When SrGeCO in P3m1, #156 is calculated with RPBE, the calculated band gap is 0.00 eV.
We ran HSE06 on wurtzite GaP in P6<sub>3</sub>mc, #186 and found that its calculated band gap is 2.22 eV. Experiment gives GaP (P63mc) a band gap of 2.19 eV (nanostructure, film, 10 K, photoluminescence excitation).
We ran HSE06@PBE on AgRbCl<sub>2</sub> in P-3m1, #164 and found that its calculated band gap is 4.06 eV.
When Hg<sub>2</sub>SrTl in Fm-3m, #225 (using the NaSrHg<sub>2</sub> cell parameters) is calculated with LDA, the calculated band gap is 0.00 eV.
When InBNAs in P-6m2, #187 is calculated with PW91, the calculated band gap is 0.63 eV.
When Cd3STe2 in I-4m2 (+1% biaxial strain in the (100) plane) is calculated with HSE06, the calculated band gap is 1.26 eV.
When TiO<sub>2</sub> in Fd-3m, #227 (biaxial ε<sub>∥</sub> = +3%, (001) plane) is calculated with PBE, the calculated band gap is 3.07 eV. In the lab, unstrained TiO2 (anatase, I41/amd) shows a band gap of 3.2 eV.
We ran HSE06 on Al<sub>3</sub>In<sub>3</sub>PAs<sub>5</sub> in P3m1, #156 and found that its calculated band gap is 1.48 eV.
We ran optB88-vdW on Ru<sub>2</sub>CaPbO<sub>6</sub> in I-42m, #121 and found that its calculated band gap is 0.00 eV.
When RuZrSr<sub>2</sub>O<sub>6</sub> in I4/m, #87 (-4.5% biaxial strain in (001), no Poisson relaxation) is calculated with HSE06 (remark: doubtful: the run may have ended in a false, metastable or unconverged electronic or spin state), the calculated band gap is 0.00 eV.
We ran GW (G₀W₀@PBEsol) on ZrSiO4 in Cmmm and found that its calculated band gap is 3.29 eV. Experimentally, ZrSiO4 (I41/amd) has a band gap of 7.1 eV (estimate from synchrotron-excited luminescence spectra).
When NbYO<sub>4</sub> in P2/c, #13 (Pc before optimization) is calculated with HSE06@PBE, the calculated band gap is 5.39 eV. Experimentally, NbYO4 (C2/c) has a band gap of 4.4 eV (transmittance).